Simulation summary

Q: What does HSE06@PBE give for a (110)-oriented chalcopyrite GaP0.5As0.5 surface (9.8 Å film)?
A: The calculated energy band gap is 1.44 eV.
Experimentally, bulk GaP0.5As0.5 (alloy, F-43m) has a band gap of 2.0 eV (300 K).

Task: estimate the SevenNet-0 (machine-learned potential) result for karrooite (MgTi2O5) [Cmcm].
Answer: formation enthalpy -3.04 eV atom⁻¹
Experimentally, it has a formation enthalpy of -2509.3 kJ/mol (298 K, solution calorimetry).

Q: What does GGA-PBEsol give for a (100)-oriented rutile SnO2 surface [P42/mnm] (11.9 Å film)?
A: The surface formation energy is 1.30 J/m^2.

Task: estimate the RPBE result for a (11-20)-oriented WC-type TaC surface [P-6m2] (6.0 Å film) (remark: doubtful: it includes the strain energy of another functional's geometry).
Answer: surface formation energy 2.58 J/m^2
As measured, TaC (phase not stated) has a mean surface energy of 1.29 J/m² (1373 K).

Task: estimate the PBE+D3(BJ) result for a sheet of Zr3TiSe8 [Pmm2] (1 layer).
Answer: cleavage energy 0.42 J/m^2

Q: What does PET-OMat-S (machine-learned potential) give for a (010)-oriented NiPtGeSi surface [P21/m] (3.6 Å film)?
A: The surface formation energy is 1.03 J/m^2.

Q: What does PW91 give for the (0001) surface of hexagonal Li3Sb [P63/mmc] (16.7 Å film) (remark: doubtful: it includes the strain energy of another functional's geometry)?
A: The surface formation energy is 0.36 J/m^2.

Q: What does SCAN give for a neutral Ga-on-Sc antisite (site 2 of 2) in Sc3GaN4 [P4/mmm] (32-atom cell, from the pure elements) (remark: doubtful: it includes the strain energy of another functional's geometry)?
A: The ΔEf is 4.61 eV.

Q: What does r²SCAN give for a (001)-oriented pyrite-type GeO2 surface (9.5 Å film)?
A: The electron affinity (EA) is 5.44 eV.

Q: What does GGA-PBEsol give for Nb2Co2SnPb [P-4m2]?
A: The volumetric mass density is 10.01 g/cc, the average distance from each atom to its closest neighbor is 2.563 Å, the average distance from Sn to its 4 nearest neighbors is 2.551 Å and the average distance from Pb to its 4 nearest neighbors is 2.588 Å.

Task: estimate the GGA-PBEsol result for InAl2P3 [P3m1].
Answer: elastic stiffness c44 35.29 GPa

Task: estimate the PET-OMat-S (machine-learned potential) result for ordered Mg0.25Zn0.75S [P-43m].
Answer: atomic volume 20.9 Å^3/atom

Q: What does GGA-PBEsol give for AlCoAg [I4mm]?
A: The lattice parameter a is 2.884 Å and the c-axis lattice parameter is 9.664 Å.

Task: estimate the GGA-PBEsol result for a (0001)-oriented Fe2Mn surface [P-3m1] (9.5 Å film) (remark: doubtful).
Answer: surface formation energy 2.99 J/m^2

Q: What does revPBE give for a (001)-oriented ordered Ge0.5Si0.5O2 surface [P-421m] (16.7 Å film)?
A: The ionization potential is 6.08 eV.

Q: What does r²SCAN give for Ag3Li [P63/mmc]?
A: The D(EF) is 0.303 states/eV per atom.